Computed values

According to r2SCAN, PtRhLa2P2 (P-6m2) has a modulus of rigidity (G) of 44.0 GPa, a tensile modulus of 118 GPa, a ν of 0.34, a calculated density of 8.43 g/cm3, a K of 119 GPa and a universal anisotropy index (5G_V/GR + KV/KR − 6) of 0.29.
According to r2SCAN+rVV10, K2TlInBr4 (P2/m) has a me* along b of 0.38 m₀, a conduction-band effective mass along a of 0.38 m₀ and an electron effective mass perpendicular to the ab plane of 0.67 m₀.
At the r2SCAN level, La3Cu2Ga4 (C2/m) shows a number of 4s electrons per gallium atom in filled states of 1.2, a band center ε_4s − EF of occupied Ga states of -6.05 eV, a number of 4p electrons per gallium atom in filled states of 2.3 and a band center ε_4p − EF of occupied Ga states of -1.79 eV.
At the r2SCAN level, Pt2MnIn (I4/mmm) shows an average volume per atom of 16 A^3/atom.
According to r2SCAN + SOC, RhCa3KO6 (R-3c) has a magnetocrystalline anisotropy coefficient of -7.12 MJ/m³ and an E_MAE of -6.4 meV per magnetic atom.
According to r2SCAN, CuPdNi2 (P4/mmm) has an imaginary part of the dielectric constant due to interband transitions at 0.5 eV of 68, an imaginary part of the dielectric constant due to interband transitions at 0.75 eV of 50, an imaginary part of the dielectric constant due to interband transitions at 1 eV of 33, an imaginary part of the dielectric constant due to interband transitions at 1.25 eV of 27, an imaginary part of the dielectric constant due to interband transitions at 1.5 eV of 23 and an imaginary part of the dielectric constant due to interband transitions at 2 eV of 17.
According to r2SCAN, monoclinic celsian Al2BaSi2O8 has an average volume per atom of 14 A^3/atom. Experiment gives Al2BaSi2O8 (P21/c) a volume of 14.31 Å³/atom (diffraction).
At the r2SCAN level, ZnPt4La2Si3 (P-4m2) shows a reflectance at 450 nm of 42 %, a reflectance at 550 nm of 44 %, a reflectance at 633 nm of 47 % and a reflectance at 650 nm of 48 %.
According to HSE06, RuPaNi2O8 (Cmmm) has a calculated minimum direct energy gap of 0.34 eV.
At the r2SCAN+rVV10 level, SrYCuTe3 (Pnma) shows a calculated bandgap energy of 0.8 eV.
According to r2SCAN, Rh2Mg11 (I-43m) has a reflectance at 450 nm of 67 %, a reflectance at 550 nm of 66 %, a reflectance at 633 nm of 64 % and a reflectance at 650 nm of 65 %.
At the r2SCAN level, iridium-193 Mössbauer spectra of Ga4Ir3MgSr2 (P-4m2) shows a mean IS (vs. metallic Ir) of 0.87 mm/s.
According to r2SCAN+rVV10, TiNp3K4S8 (R-3m) has a local magnetic moment on Np of 3.58 Bohr magnetons and a local magnetic moment on Ti of 1.02 Bohr magnetons.
At the r2SCAN level, GdClF2 (Cmcm) shows a ΘCW of 2.3 K.
At the r2SCAN level, ZnPt3B (R-3m) shows a modulus of rigidity (G) of 66.6 GPa, a tensile modulus of 178 GPa, a ν of 0.34, a calculated density of 15.4 g/cm3, a K of 184 GPa and a universal anisotropy index (5G_V/GR + KV/KR − 6) of 0.61.
According to r2SCAN, CuAsSe (Pnma) has an absolute value of the nuclear quadrupole coupling constant of arsenic of 132 MHz, a highest NQR transition frequency for As of 66.8 MHz, a Vzz(Se) of 35.0 ×10²¹ V/m² and an electric field gradient asymmetry η at the selenium nucleus of 0.13.
At the r2SCAN level, NpCa2O5 (C2/c) shows a net magnetic moment μ of 0.1 μB/atom.
At the r2SCAN+rVV10 shifted to the HSE06 gap level, C24H20N4O4 (P-1) shows an energy at which direct absorption first reaches 1 per micrometre of 3.16 eV, a calculated energy difference ΔE (absorption onset minus band gap) of 0.04 eV, an energy at which direct absorption first reaches 10 per micrometre of 3.23 eV, an α_dir(589 nm) of 0.00 per μm and an ideal solar cell efficiency for a 0.5 μm thick absorber with direct absorption only of 2.9 %.
According to r2SCAN, Y2Fe3Si5 (P4/mnc) has an average Y Bader charge of 1.62 e, an average Fe Bader charge of -0.42 e and an average Si Bader charge of -0.40 e.
At the r2SCAN level, In3YLa (Cmcm) shows a spontaneous magnetization of 0.033 T and a spin polarization at the Fermi level of 20 %.
At the r2SCAN+rVV10 level, Na4SrBr6 (Cmcm) shows an average Na Bader charge of 0.87 e, an average Sr Bader charge of 1.61 e and an average Br Bader charge of -0.85 e.
According to r2SCAN, CoMn5Ti6 (Immm) has a spontaneous magnetization of 0.27 T and a spin polarization at the Fermi level of -65 %.
According to r2SCAN, Gd2TeO6 (P212121) has an average Gd Bader charge of 2.23 e, an average Te Bader charge of 3.43 e and an average O Bader charge of -1.32 e.
According to r2SCAN, BeLiKF4 (P63) has an absolute value of the nuclear quadrupole coupling constant of lithium of 0.052 MHz, a highest NQR transition frequency for Li of 0.026 MHz, a Vzz(Be) of 0.051 ×10²¹ V/m², an electric field gradient asymmetry η at the beryllium nucleus of 0.00, an absolute value of the nuclear quadrupole coupling constant of beryllium of 0.065 MHz and a highest NQR transition frequency for Be of 0.032 MHz.